GGA-PBE predicts that Mg$_{3}$Au(0001) surface [P$\bar{3}$c1, No. 165] (8.6 Å film) has a theoretical band gap of 0.00 eV. GLLB-SC predicts that Cu$_{4}$TiS$_{4}$ [I$\bar{4}$2m, No. 121] has a theoretical band gap of 2.51 eV. GGA-PBEsol gives CaCd3 [Pm-3m] a theoretical band gap of 0.00 eV. rSCAN predicts that the (001) surface of Sb3N5 [Cmcm] (15.6 Å film) has a theoretical band gap of 0.42 eV. GGA-PBEsol gives zincblende scandium(III) nitride(110) surface [F$\bar{4}$3m, No. 216] (6.8 Å film) a theoretical band gap of 1.60 eV. As measured, bulk ScN (Fm-3m) has a band gap of 0.9 eV. LDA predicts that 3C-metallic silver(110) surface (8.5 Å film) has a theoretical band gap of 0.00 eV. Experimentally, bulk Ag (Fm-3m) has a band gap of 0 eV (a metal, no gap). RPBE gives InAlS3 [R32] a theoretical band gap of 1.70 eV. HSE06@PBE gives tetragonal germanium(IV) oxide(110) surface (6.3 Å film) a theoretical band gap of 3.36 eV. In experiments on bulk GeO2 (rutile, P42/mnm), the band gap is 4.68 eV. HSE06@PBE gives the (110) surface plane of orthorhombic tridymite (silicon(IV) oxide) [C222$_{1}$, No. 20] (13.1 Å film) a theoretical band gap of 3.46 eV. When bulk SiO2 (hexagonal, P3121) is measured, the band gap is 8.9 eV (direct). r²SCAN predicts that Hf$_{2}$NbZr$_{3}$C$_{3}$N$_{3}$ [P31m, No. 157] has a theoretical band gap of 0.00 eV. PBEsol0 predicts that Ag$_{3}$In$_{2}$BiO$_{6}$(010) surface [C2/m, No. 12] (10.2 Å film) has a theoretical band gap of 3.28 eV. PBE0@PBE gives Mg$_{2}$CdO$_{3}$(110) surface [I4/mmm, No. 139] (6.7 Å film) a theoretical band gap of 3.56 eV. PBE0@PBE gives ordered RbCl$_{0.5}$Br$_{0.5}$(110) surface [P4/mmm, No. 123] (5.8 Å film) a theoretical band gap of 5.78 eV. HSE06@PBE predicts that YInGa$_{4}$Al$_{2}$N$_{8}$ [Cm, No. 8] (remark: doubtful: the step to a band edge, which was taken from another method's bands, may not hold here) has a theoretical band gap of 2.78 eV. HSE predicts that ordered Sc$_{0.5}$In$_{0.5}$N [P4/mmm, No. 123] has a theoretical band gap of 1.43 eV. r²SCAN gives Pb$_{3}$STe$_{2}$(100) surface [I4/mmm, No. 139] (4.5 Å film) a theoretical band gap of 1.36 eV. GGA-PBEsol gives the (11-20) surface of NaLiCl2 [R-3m] (5.6 Å film) a theoretical band gap of 4.37 eV. HSE predicts that a sheet of Bi3SbSe3Te3 [Pm] (1 layer) has a theoretical band gap of 0.92 eV. r²SCAN gives GeCSi$_{2}$O$_{8}$ [C2, No. 5] a theoretical band gap of 5.53 eV. GGA-PBEsol predicts that anatase-type zirconium(IV) oxide(110) surface (7.0 Å film) has a theoretical band gap of 3.33 eV. As measured, ZrO2 (phase not stated) has a band gap of 5.8 eV (gate oxide). GGA-PBEsol gives a (100) film of MnP (about 10 Å thick, with Te for the outermost P) a theoretical band gap of 0.00 eV. GGA-PBE predicts that monoclinic hafnium(IV) oxide(010) surface (5.2 Å film) has a theoretical band gap of 1.91 eV. When bulk HfO2 (P21/c) is measured, the band gap is 5.9 eV. GW (G₀W₀@PBEsol) predicts that GaAl4As5 [I-4] has a theoretical band gap of 1.88 eV. PW91 gives L12 PtAu3 [Pm-3m] a theoretical band gap of 0.00 eV.